DFT results

formula; space group; case; functional; volume [Å³/atom]; lab value
ZnInAlS4; I-4; -; rev-vdW-DF2; 22.4; -
PtRhAl2 intermetallic; No. 119; -; SevenNet-l3i5 (machine-learned potential); 14.4; -
half-Heusler MgNiSb; F-43m; -; MACE-MPA-0 (machine-learned potential); 19.0; -
vanadium selenide V3Se; No. 223; -; GGA-PBEsol; 12.7; -
Hf3TiIr4 intermetallic; No. 44; (100)-plane biaxial strain: -1.5%; GGA-PBEsol; 16.2; -
SbGa2Al3As6; No. 156; -; GFN1-xTB (tight binding); 23.5; -
SrMg2P2; I4/mmm; -; HSE; 22.5; -
Hf3Bi2; R-3m; -; GGA-PBEsol; 24.3; -
La2Rh4NiPdB2; No. 139; +3% [001] uniaxial strain; HSE; 15.4; -
C15 NbCo2; Fd-3m; -; LDA; 12.0; volume 12.95 Å³/atom (diffraction)
lead vanadium oxide PbV2O6; No. 21; -; HISS; 14.9; -
Hg2AlBiO6; R3; -; MACE-MPA-0 (machine-learned potential); 13.5; -
silver copper aluminum selenide AgCuAl2Se4; No. 121; -; GGA-PBEsol; 22.6; -
V8Rh intermetallic; No. 139; -1.2% [001] uniaxial strain; HSE; 12.9; -
titanium chromium nitride Ti3CrN4; No. 221; -; HSE; 9.2; -
V2MoAl intermetallic; No. 71; -; r²SCAN; 14.1; -